Calculated properties

1. epsilon-InSe (P-6m2): rVV10 modulus of rigidity (Hill average) 13.90 GPa, VRH-averaged elastic modulus E 35.83 GPa, energy per atom referenced to the P63/mmc structure -2.09 meV atom⁻¹, Poisson's ratio (Hill) 0.289
2. TiPdAu (I4mm), -2% [110] uniaxial strain: DFT-r2SCAN lattice parameter a 3.324 Å, c 8.613 Å, density 12.26 g cm⁻³, avg. NN distance rNN 2.693 Å, shortest Pd–X distance (X in the first shell) 2.669 Å, largest Pd–ligand distance in the first coordination shell 2.997 Å
3. W3FeCo4 (I4/mmm): DFT-PBEsol density 14.46 g cm⁻³, avg. NN distance rNN 2.540 Å, lattice parameter a 3.676 Å, c 14.32 Å, avg. NN distance at the W site (12 neighbors) 2.587 Å
4. Ba3Mg2Cu2As4 (P-3m1): DFT-PBEsol formation energy -0.9 eV atom⁻¹
5. V6SnPb (Pm-3): DFT-PBEsol formation energy 0.0 eV atom⁻¹
6. C8H9NSe (P-1), at a pressure of 1.5 GPa: r²SCAN+D3(BJ) mean atomic volume 9 Å3/atom
7. Au3TeSe3Br (R3m): PET-OMat-S (machine-learned potential) bulk modulus B 16 GPa
8. ZrPtSSe3 (Pm): DFT (LDA) mean atomic volume 21 Å3/atom
9. MgCoPI (Pmm2): DFT-PBEsol (remark: doubtful: it relaxed to a cell whose proportions differ from the given one's by over 8%) magnetic moment per atom 0.4 Bohr magnetons per atom
10. Pd2PtFe5 (Cmmm): EAM (force field) modulus of rigidity (Hill average) 46.71 GPa, VRH-averaged elastic modulus E 127.4 GPa, Poisson's ratio (Hill) 0.364, polycrystalline longitudinal sound velocity 4.414 km/s, shear sound speed (polycrystalline) 2.043 km/s, θD from elastic constants 293.3 K
11. GdNi4In (F-43m): DFT-PBEsol density 9.956 g cm⁻³, avg. NN distance rNN 2.591 Å, lattice parameter a 6.967 Å, avg. NN distance at the Gd site (16 neighbors) 2.922 Å; vs measured: a = 7.072 Å (polycrystal, powder X-ray diffraction)
12. Au6Cd (R-3): PET-MAD-S 1.6 (machine-learned potential) mean atomic volume 18 Å3/atom
13. InFeB2O6 (R-3), moments aligned in the same direction: TASK magnetic moment per atom 0.5 Bohr magnetons per atom
14. Ti2InN (P63/mmc): PBEsol+DMFT highest long-lived on-site d-electron moment in the paramagnetic (PM) phase 0.090 Bohr magnetons, max. d-shell μ_inst 1.562 Bohr magnetons, effective mass enhancement 1.206
15. MgBe2Zn2S5 (R3m): r²SCAN0 computed band gap 4.9 eV
16. TiCo3 (R-3m): DFT-PBEsol mean atomic volume 11 Å3/atom; vs measured: TiCo3 (Pm-3m): volume = 11.80 Å³/atom (diffraction)
17. AgNi3Cu2 (P-3m1): DFT-HSE06 (remark: doubtful) formation energy 0.0 eV atom⁻¹
18. Ti3Se2Te4 (P-3m1): r²SCAN+D3(BJ) lowest zone-center optical phonon frequency (negative if imaginary) 22.69 1/cm
19. Ta2MnIn (P4/mmm): vdW-DF2 lowest zone-center optical phonon frequency (negative if imaginary) 58.42 1/cm
20. BeAg2PbTe4 (Ama2): DFT-r2SCAN density 6.221 g cm⁻³, avg. NN distance rNN 2.625 Å, lattice parameter a 8.813 Å, length of lattice vector b 8.987 Å, c 12.70 Å, avg. NN distance at the Pb site (4 neighbors) 2.942 Å
21. YNaO2 (P63/mmc), cell parameters taken from YAgO2: DFT-PBEsol lowest zone-center optical phonon frequency (negative if imaginary) -131.0 1/cm, ⟨ε∞⟩ 3.693, n_avg (long-wavelength limit, mean over directions) 1.922, Δn (ne − no) -0.226
22. CsNaMg2P2 (P4mm): DFT-r2SCAN mh* (harmonic average over directions) 0.744 m_e
23. Kr (Fm-3m), +3% biaxial strain in the (111) plane, other dimensions held: r²SCAN+D3(BJ) electron effective mass 0.49 m_e; vs measured: unstrained Kr (solid, Fm-3m): electron mass = 0.5 m_e (from Wannier series of methyl iodide impurity, impurity absorption spectra)
24. KLiTlSb (R3m): DFT-r2SCAN elastic stiffness constant C33 21.65 GPa, elastic stiffness constant C44 6.98 GPa, Poisson's ratio (Hill) 0.280, polycrystalline longitudinal sound velocity 2.517 km/s, shear sound speed (polycrystalline) 1.391 km/s, θD from elastic constants 144.9 K
25. Ba3GeAlSn2 (Imm2): DFT-PBEsol mean atomic volume 34 Å3/atom
26. Cd2GeSiN4 (I-42m), ε_biax = +1.5% in the (001) plane: DFT-r2SCAN electron effective mass 0.16 m_e
27. Na2HgSnSe4 (I-42m): HLE16 (remark: doubtful) mh* (harmonic average over directions) 0.992 m_e
28. Mg4LaIn3 (P4/mmm): DFT-PBEsol bulk modulus B 47 GPa
29. MoWCo4Ni2 (Cmmm): DFT-PBEsol electronic DOS in a window of about ±0.2 eV centered on the Fermi energy 1.203 states/eV per atom
30. Mg3Zn2Se2Te3 (Imm2): PET-OMat-S (machine-learned potential) formation energy -0.8 eV atom⁻¹
31. CaNiCl6 (R-3): DFT-r2SCAN formation energy -1.3 eV atom⁻¹
32. PtPd2Au (P4/mmm), +2% biaxial strain in the (001) plane: DFT-r2SCAN mean atomic volume 16 Å3/atom